Calculated properties

formula & space group & system & observed & theory & computed band-gap energy [eV] \\
\hline
ordered Na₀.₅Li₀.₅BeSb & P3̄m1, No. 164 & - & - & HSE12 & 1.55 \\
Bi₂Rh & C2/m, No. 12 & - & Bi2Rh (phase not stated): band gap = 0 eV (a metal, no gap) & HSE06 & 0.00 \\
CaIn2O4 & Fd-3m & -1.2% biaxial strain in the (001) plane & unstrained CaIn2O4 (Pnma): band gap = 3.2 eV (powder, approximate, RuO2-loaded photocatalyst) & TASK & 3.89 \\
silicon diselenide (SiSe₂) & P6₃mc, No. 186 & - & SiSe2 (phase not stated): band gap = 2.4 eV & LDA & 0.18 \\
ordered AuGa₀.₅Al₀.₅O₂ & Pmma, No. 51 & - & - & HSE06 & 1.45 \\
W3NbRh2 & Fmm2 & - & - & HSE06 & 0.00 \\
high-temperature hexagonal barium aluminate & - & uniaxially strained by +3% along [0001] & BaAl2O4 (P63): optical gap = 6.5 eV (roughly, at 10 K, by ultraviolet excitation spectroscopy, on a powder) & LDA & 3.83 \\
aluminum monosulfide (AlS) & Pnnm, No. 58 & - & - & DSH & 3.01 \\
Ru5Si & P2/m & - & - & r²SCAN & 0.00 \\
ordered Rb₃Au₂Br₀.₅Cl₀.₅ & I4/mmm, No. 139 & lattice fixed to that of Cs₆Au₄BrCl & - & LDA (VWN) & 1.04 \\
V2MoRu & Fm-3m & on the lattice of Nb2MoRu & - & mBEEF & 0.00 \\
HfSnSe2Te2 & P-3m1 & -1.2% uniaxial strain along [0001] & - & HSE06+D3(BJ) & 0.00 \\
MoCo & P4/mmm & -1% biaxial strain in the (001) plane & - & r²SCAN & 0.00 \\
ordered Mg₀.₅Zn₀.₅Se₀.₅S₀.₅ & P1, No. 1 & lattice fixed to that of MgCdSeS & - & r2SCAN+rVV10 & 1.93 \\
CuAu-ordered Ga₀.₅Al₀.₅As & - & - & - & PBEsol & 1.00 \\
Hf₂Mo & I4/mmm, No. 139 & - & - & PBEsol+DMFT & 0.00 \\